[PBE0@PBE] ordered W₀.₅Mo₀.₅S₁.₅Te₀.₅ in P3m1, #156, ε_biax = -1.5% in the (0001) plane: calculated band gap = 1.60 eV
[PBE] Bi1 Hf2 Li1 O6 in C2/m, #12: calculated band gap = 3.25 eV
[GW (G0W0@PBEsol)] Al1 B1 N2 in P3m1, #156, ε_biax = -4.5% in the (0001) plane: calculated band gap = 4.80 eV
[LDA] B2 Fe1 Ni3 in Fmm2, #42, uniaxial strain ε = +2% along [010] (remark: not the ground state): calculated band gap = 0.00 eV
[optB86b-vdW] CoZnOTe in R3m, +1% biaxial strain in the (0001) plane: calculated band gap = 0.00 eV
[WC] stishovite (SiO2) in P42/mnm, +1.2% shear strain between [100] and [001]: calculated band gap = 5.62 eV [measured: unstrained SiO2 (P42/mnm): optical gap = 8.75 eV (single crystal, 290 K, optical absorption threshold)]
[PBE] S1 Se1 W1, 2D sheet, both in-plane lattice constants changed by +1.5%: calculated band gap = 1.60 eV
[vdW-DF-C09] Co1 Ge4 Ni1 Pt2 in Pm, #6, uniaxial strain ε = -0.8% along [100]: calculated band gap = 0.00 eV
[HSE06@PBE] Cd1 O2 Sn1 in P4mm, #99: calculated band gap = 1.01 eV
[PBE0] β-SiC: calculated band gap = 3.25 eV [measured: band gap = 2.39 eV (3C, 298 K)]
[PBE] ordered In₀.₅Ga₁.₅O₃ in Cm, #8, ε_biax = +1.5% in the (001) plane, all other strains zero: calculated band gap = 1.41 eV [measured: In0.5Ga1.5O3 (alloy, monoclinic beta-Ga2O3 type (dominant), C2/m): band gap = 4.55 eV (film)]
[r2SCAN] ordered WVGe₁.₅Si₂.₅ in Pm, #6: calculated band gap = 0.00 eV
[PBE+D3(BJ)] Mo3 S8 Sn1 in Imm2, #44, ε_biax = +2.25% in the (010) plane, all other strains zero: calculated band gap = 0.00 eV
[RPBE] Ge2 W1 in I4/mmm, #139: calculated band gap = 0.00 eV
[r2SCAN+D3(BJ)] aktashite (Cu₆Hg₃As₄S₁₂), uniaxial strain ε = -3% along [0001]: calculated band gap = 0.63 eV
[WC+SOC] Au3 In1 in Pm3̄m, #221: calculated band gap = 0.00 eV
[PBEsol] O6 Sn1 Sr2 Ti1 in P4/mmm, #123, at 6 gigapascals: calculated band gap = 3.02 eV
[LDA] Heusler FeCo₂Si: calculated band gap = 0.00 eV
[HSE06@PBE] ordered In₀.₆₂₅Ga₀.₃₇₅Se₀.₇₅S₀.₂₅ in P3m1, #156, uniaxial strain ε = +1.6% along [0001]: calculated band gap = 1.28 eV
[PBEsol] NiHg in Pm-3m: calculated band gap = 0.00 eV
[HSE06] vacancy-ordered double perovskite Cs₂TiCl₆, lattice fixed to that of Cs₂ZrCl₆: calculated band gap = 3.63 eV [measured: Cs2TiCl6 (Fm-3m): optical gap = 2.54 eV (film, optical absorption onset)]
[r2SCAN] Mg1 O8 Sn1 Ta2 in Amm2, #38, ε_biax = -0.5% in the (010) plane: calculated band gap = 2.58 eV
[PBE+D3(BJ)] Hg3 S1 Se1 Te1 in P3m1, #156, ε_biax = +1.6% in the (0001) plane: calculated band gap = 0.00 eV
[rev-vdW-DF2] As2 Ge2 Te5 in P3̄m1, #164, ε_biax = -3% in the (0001) plane, all other strains zero: calculated band gap = 0.00 eV
[PBEsol] Ba1 F4 Hg1 in R3̄m, #166, lattice fixed to that of BaCdF₄: calculated band gap = 2.31 eV
[PBE] cubic PbTiO₃: calculated band gap = 1.64 eV
[HSEsol] Hf3ZrO8 in P1: calculated band gap = 5.65 eV
[GW (G0W0@LDA)] Al3 As1 P2 in P3m1, #156, lattice fixed to that of Ga₃P₂As: calculated band gap = 1.77 eV
[LDA] In6Ga2Se5S3 in P3m1, +1.5% uniaxial strain along [1-100] (remark: doubtful: the gap is so narrow that the bands may be crossed or inverted): calculated band gap = 0.14 eV
[HSE06@PBE] hexagonal BN, at 4.5 gigapascals: calculated band gap = 4.36 eV [measured: BN (hexagonal, P63/mmc) at ambient pressure: band gap = 6.4 eV (approximate)]
[HSE06] C1 Cr1 N1 Ti1 in P4/mmm, #123: calculated band gap = 0.00 eV
[LDA] S1 Se2 V2 in P3̄m1, #164, at 4 gigapascals: calculated band gap = 0.00 eV